Computed values

Q: What does r²SCAN give for Sr₂SeS₂ (#12)?
A: The average distance from the Sr site to its 9 nearest neighbors is 3.217 angstrom.

Q: What does r²SCAN give for Sr2YBiO6 (C2/m) (remark: without LO-TO splitting)?
A: The ω_max(Γ) is 684 1/cm.

Q: What does LDA give for LiIrTe₂ (#164) (remark: without LO-TO splitting)?
A: The ω_max(Γ) is 329 1/cm.

Q: What does HSE06 give for orthorhombic CaH₂?
A: The calculated band gap is 4.12 eV.

Task: estimate the DD-r²SCANH result for RbLiSnCl6 (P312) (+1.6% biaxial strain in the (0001) plane).
Answer: calculated band gap 6.71 eV

Task: estimate the HISS result for Rb₂In₂PbSn (#99) (+3.6% shear strain between [001] and [110]).
Answer: calculated band gap 0.00 eV

Q: What does HSE06+D3(BJ) give for LuSbI₆ (#5) (+2% biaxial strain in the (001) plane)?
A: The volume per atom is 40.2 A^3/atom.

Task: estimate the PBEsol result for BaLa₂Pt (#160) (on the lattice of BaLa2Co) (remark: without LO-TO splitting).
Answer: ω_max(Γ) 129 1/cm

Task: estimate the PBEsol result for MgZnO₂ (#59) (-1.5% biaxial strain in the (100) plane).
Answer: volume per atom 9.3 A^3/atom

Q: What does HSE06 give for Mg₂Cd₃S₅ (#166) (on the lattice of Mg2Pb3S5)?
A: The calculated band gap is 1.58 eV.

Task: estimate the LDA result for Cd₂Be₂S₃Se (#160) (-1.5% uniaxial strain along [1-100]).
Answer: calculated band gap 1.38 eV

Q: What does PET-MAD-S 1.6 (machine-learned potential) give for Ga₃AlAsSb₂P (#6)?
A: The volume per atom is 25.0 A^3/atom.

Task: estimate the r²SCAN result for Ga₅In₃N₈ (#156) (remark: doubtful).
Answer: direction-averaged optical dielectric constant 6.606 and n_∞ (orientational average) 2.570

Task: estimate the r²SCAN result for Li3PS4 (P-43m).
Answer: volume per atom 26.5 A^3/atom

Task: estimate the rev-vdW-DF2 result for rhombohedral WS₂ (at 3 GPa).
Answer: volume per atom 17.0 A^3/atom
Experimentally, WS2 (R3m) at ambient pressure has a volume of 17.74 Å³/atom (diffraction).

Task: estimate the PBEsol result for TaPt₈ (#139) (-1.6% uniaxial strain along [100]) (remark: without LO-TO splitting).
Answer: ω_max(Γ) 186 1/cm